Sn7STe6 (R-3m)
functional: SevenNet-0 (machine-learned potential)
V/N: 31.7 Å3/atom

AgCuCdSnS4 (I-4)
functional: DFT (PBEsol)
V/N: 22.2 Å3/atom

Cd2Hg3S3Se2 (Imm2)
functional: PET-OMat-S (machine-learned potential)
V/N: 28.1 Å3/atom

Ba2LaRuO6 (R-3), +2% strain applied along the [11-20] axis
functional: DFT (r2SCAN)
remark: not the ground state
V/N: 15.8 Å3/atom
expt.: unstrained Ba2LaRuO6 (P-1): volume = 15.59 Å³/atom (diffraction)